{"formula": "orthorhombic Rb2CuVS4", "sg": "Fddd", "xc": "vdW-DF-cx", "theoretical smallest valence-to-conduction band separation at the same k-point [eV]": 1.56}
{"formula": "chalcopyrite ZnGeP2", "sg": "I-42d", "xc": "revPBE", "remark": "the highest of several in any direction", "zone-center LO phonon frequency [1/cm]": 374}
{"formula": "trigonal TiBr2 (titanium dibromide)", "sg": "P-3m1", "xc": "BEEF-vdW", "theoretical smallest valence-to-conduction band separation at the same k-point [eV]": 0.48}
{"formula": "monoclinic Rb4Ge(P2S6)2", "sg": "C2/c", "xc": "PBE", "theoretical smallest valence-to-conduction band separation at the same k-point [eV]": 2.20}
{"formula": "orthorhombic GdPd", "sg": "Cmcm", "xc": "PBE0", "Gd spin moment [μB]": 7.12}
{"formula": "antifluorite magnesium germanide", "expt.": "C44 46.5 GPa (sound velocities)", "xc": "RPBE", "C33 [GPa]": 103, "C44 [GPa]": 39.6, "C66 [GPa]": 39.6}
{"formula": "orthorhombic Cr2SiO4 (chromium(II) orthosilicate)", "sg": "Fddd", "xc": "r2SCANh", "theoretical band-gap energy [eV]": 3.54}
{"formula": "monoclinic TaCl5 (tantalum pentachloride)", "sg": "C2/m", "xc": "optB88-vdW", "lattice parameter a [Å]": 18.305, "unit-cell edge length b [Å]": 17.818, "unit-cell edge length c [Å]": 5.813, "β [deg]": 90.49}
{"formula": "LaB6", "sg": "Pm-3m", "expt.": "bulk modulus 170 GPa (single crystal, 200 K, ultrasonic)", "xc": "r2SCAN0", "bulk modulus B0 [GPa]": 186}
{"formula": "tetragonal BaLa2ZnO5", "sg": "I4/mcm", "xc": "r²SCAN", "electronic dielectric constant": 4.45}
{"formula": "eta-Ti4Ni2O", "expt.": "a = 11.3 Å (E9_3)", "xc": "rVV10", "lattice parameter a [Å]": 11.372}
{"formula": "orthorhombic CdSb (cadmium antimonide)", "sg": "Pbca", "case": "on the r2SCAN+rVV10 structure", "xc": "PBE0", "theoretical smallest valence-to-conduction band separation at the same k-point [eV]": 1.31}
{"formula": "monoclinic Sn2P2Se6 (tin selenohypodiphosphate)", "sg": "P21/c", "expt.": "volume 25.23 Å³/atom (diffraction)", "xc": "optB88-vdW", "volume [A^3/atom]": 26.2}
{"formula": "HfB2O5", "sg": "P21/c", "xc": "PBEsol", "theoretical smallest valence-to-conduction band separation at the same k-point [eV]": 4.57}
{"formula": "spinel-type potassium tetracyanocadmate", "xc": "optB86b-vdW", "C33 [GPa]": 21.5, "C44 [GPa]": 2.0, "C66 [GPa]": 2.0}
{"formula": "xenotime-type lutetium phosphate", "expt.": "a = 6.79, c = 5.956 Å (zircon, 298 K, powder XRD Rietveld)", "xc": "HSEsol", "lattice parameter a [Å]": 6.761, "unit-cell edge length c [Å]": 5.916}
{"formula": "chalcopyrite silver gallium selenide", "sg": "I-42d", "expt.": "a = 5.985, c = 10.9 Å (chalcopyrite, 298 K)", "xc": "AM05", "lattice parameter a [Å]": 5.937, "unit-cell edge length c [Å]": 11.145}
{"formula": "tetragonal scheelite bismuth vanadate", "sg": "I41/a", "expt.": "BiVO4 (phase not stated): refractive index 2.45 (at 670 nm, mean index)", "xc": "PBE", "remark": "of the electrons alone, at long wavelengths", "refractive index n": 2.64, "linear birefringence": 0.216}
{"formula": "tiemannite (mercury selenide)", "expt.": "shear modulus 14.8 GPa (isotropic average of measured elastic constants), Poisson's ratio 0.361 (isotropic average of measured elastic constants), C11 69 GPa (0 K, 10 MHz ultrasonic pulse-echo), C12 43.1 GPa (single crystal, 298 K)", "xc": "vdW-DF2", "isotropic modulus of rigidity [GPa]": 9.75, "Young's modulus (isotropic average) [GPa]": 26.6, "isotropic Poisson's ratio": 0.364, "C11 [GPa]": 39.2, "C12 [GPa]": 29.5, "C13 [GPa]": 29.5}
{"formula": "tetragonal Na3SbS4", "sg": "P-421c", "xc": "vdW-DF3-opt2", "theoretical smallest valence-to-conduction band separation at the same k-point [eV]": 1.76}
{"formula": "potassium red bronze (KMo3O9)", "case": "on the r2SCAN+U structure", "xc": "LC-ωPBE", "theoretical band-gap energy [eV]": 5.40}
{"formula": "cubic Na2Te (sodium telluride)", "sg": "Fm-3m", "expt.": "formation enthalpy -84 kcal/mol (298 K)", "xc": "PBE0", "formation energy from the elements [eV per atom]": -1.07}
{"formula": "YNi2B2C", "sg": "I4/mmm", "xc": "r²SCAN", "formation energy from the elements [eV per atom]": -0.56}
{"formula": "C14 Laves phase TiCr2", "case": "on the r2SCAN structure", "expt.": "bulk modulus 159 GPa (C14)", "xc": "RPA", "bulk modulus B0 [GPa]": 189}